Computed values

## BaCeO3 in Imma
DD-r²SCANH with spin-orbit coupling results
calculated energy gap: 4.41 eV
experimental value: BaCeO3 (Pnma): optical gap 4.1 eV (at an unstated temperature, by optical absorption spectroscopy)

## La2CF in R-3m
DFT (PBEsol) results
calculated energy gap: 0.00 eV

## NaScO2 in I4_1/amd
hybrid DFT (HSE06) results
calculated energy gap: 5.32 eV

## PtGeS in R3m
hybrid DFT (HSE06) results
calculated energy gap: 0.48 eV

## Cu3CdSeI3 in P-3m1
hybrid DFT (HSE06) results
calculated energy gap: 2.08 eV

## trirutile LiZnCrF6 in P4_2nm
r²SCAN+U results
calculated energy gap: 3.90 eV

## Na3SbSeS3 in R3m
hybrid DFT (HSE06) results
calculated energy gap: 2.91 eV

## TlICl in I4/mmm
hybrid DFT (HSE06) results
calculated energy gap: 2.45 eV

## Se2S in C2
rev-vdW-DF2 results
calculated energy gap: 0.91 eV

## PbSO4 in I41/a
hybrid DFT (HSE06) results
calculated energy gap: 5.42 eV

## ZnBe2Br6 in Pmm2
rev-vdW-DF2 results
calculated energy gap: 3.28 eV

## Li2BaGeO4 in I-42m
hybrid DFT (HSE06) results
calculated energy gap: 5.70 eV

## TiTaN3 in R3c
hybrid DFT (HSE06) results
calculated energy gap: 2.14 eV

## Ca2IrH5 in I4mm
G0W0 with spin-orbit coupling results
calculated energy gap: 2.03 eV

## Ba4Hf3TiO12 in Im-3m
hybrid DFT (HSE06) results
calculated energy gap: 4.32 eV

## Y4P3Se in Pm-3m
DFT (r2SCAN) results
calculated energy gap: 0.00 eV

## RbGaO2 in Pbca
hybrid DFT (HSE06) results
calculated energy gap: 4.89 eV

## Hg2MoO2F4 in P1
hybrid DFT (HSE06) results
calculated energy gap: 3.23 eV

## Li2CaSiO4 in Pmn2_1
hybrid DFT (HSE06) results
calculated energy gap: 6.84 eV

## MgGeO3 ilmenite
DD-r²SCANH with spin-orbit coupling results
calculated energy gap: 7.60 eV
experimental value: MgGeO3 (Pbca): optical gap 5.68 eV (polycrystal, 295 K, diffuse reflectance)

## ScBr3 in R-3
hybrid DFT (HSE06) results
calculated energy gap: 4.17 eV
experimental value: optical gap 3.5 eV (p to d band edge, approximate, optical absorption)

## CdB21N21 in P-6
hybrid DFT (HSE06) results
calculated energy gap: 4.14 eV

## Ca2CuZn2P3 in P6_3/mmc
hybrid DFT (HSE06) results
calculated energy gap: 0.88 eV

## RbKSe3 in Cmc2_1
DFT (r2SCAN) results
calculated energy gap: 0.90 eV

## SrIn2O4 in Fd-3m
hybrid DFT (HSE06) results
calculated energy gap: 3.33 eV
experimental value: SrIn2O4 (orthorhombic, Pnma): band gap 3.67 eV (powder, diffuse reflectance)

## galena (PbS) in Fm-3m
hybrid DFT (HSE06) results
calculated energy gap: 0.80 eV
experimental value: band gap 0.42 eV (300 K)

## KGeAs in R3m
r²SCAN+rVV10 results
calculated energy gap: 0.80 eV

## ordered K0.5Na0.5NO2 in C2/m
hybrid DFT (HSE06) results
calculated energy gap: 4.36 eV

## KLi2P in Pmmn
hybrid DFT (HSE06) results
calculated energy gap: 1.69 eV

## Ba6PbBi2 in I4/mmm
DFT (r2SCAN) results
calculated energy gap: 0.00 eV

## BaCaGe in Pnma
hybrid DFT (HSE06) results
calculated energy gap: 0.66 eV

## SiB3N3H4 in C2
hybrid DFT (HSE06) results
calculated energy gap: 5.78 eV